Calculated properties

- cubic RuPt7Al8 [#221]: LAK volume 14.4 Å³ per atom
- tetragonal ordered Si0.5Ge0.5 [#91]: PET-OMAD-S (machine-learned potential) volume 21.2 Å³ per atom
- hexagonal MgSc6Sn [#187]: r2SCAN meta-GGA volume 23.4 Å³ per atom
- monoclinic Rb3TlLa2In2O8 [#12]: GGA-PBEsol volume 17.3 Å³ per atom
- trigonal Sc4TiMnNi6 [#164]: r2SCAN meta-GGA volume 14.5 Å³ per atom
- tetragonal La2HfRuAs2O2 [#115]: GGA-PBEsol volume 18.7 Å³ per atom
- monoclinic BaSrCa2Zn4Sn4 [#12]: vdW-DF3-opt1 volume 25.8 Å³ per atom
- orthorhombic Ti4Pd2Si3Ge [#38]: r²SCAN+SOC volume 15.0 Å³ per atom
- monoclinic Cd2Sn2PAs3 [#5]: HSE06 hybrid DFT volume 27.6 Å³ per atom
- BaYZn2Ge2 [P-3m1]: PET-OMat-S (machine-learned potential) volume 24.1 Å³ per atom
- cubic YMo4Cu3O12 [#204]: HSE06 hybrid DFT volume 10.7 Å³ per atom
- monoclinic KYSiSe2S2 [#4]: GGA-PBEsol volume 25.7 Å³ per atom
- AgIn2Se3I [P1]: PET-MAD-S 1.6 (machine-learned potential) volume 31.3 Å³ per atom
- ScTiCu4In2 [P4/mmm]: PET-OMat-S (machine-learned potential) volume 16.7 Å³ per atom
- triclinic RbCdSbBr3Cl3 [#1]: GGA-PBEsol volume 34.5 Å³ per atom
- trigonal Al5InAs6 [#157]: HISS volume 23.4 Å³ per atom
- Ta4Pd [P-1]: HSE06 hybrid DFT volume 17.5 Å³ per atom
- orthorhombic Sc2Ir3RuAs4 [#21]: r2SCAN meta-GGA volume 16.9 Å³ per atom
- hexagonal Mg3La [#194]: r2SCAN meta-GGA volume 27.5 Å³ per atom [measured: Mg3La (Fm-3m): volume 26.29 Å³/atom (diffraction)]
- tetragonal Mg3Au2In [#123]: PET-MAD-S 1.6 (machine-learned potential) volume 19.2 Å³ per atom
- Na2AgI2Cl [Immm]: DFT-LDA volume 26.3 Å³ per atom
- rhombohedral LaIrNi2 [#160]: PET-OMat-S (machine-learned potential) volume 19.1 Å³ per atom
- V2Co5Ni [I4/mmm]: r2SCAN meta-GGA (remark: doubtful) volume 10.8 Å³ per atom
- orthorhombic Ti2NbTaCo4Si4 [#25]: HSE06 hybrid DFT volume 13.0 Å³ per atom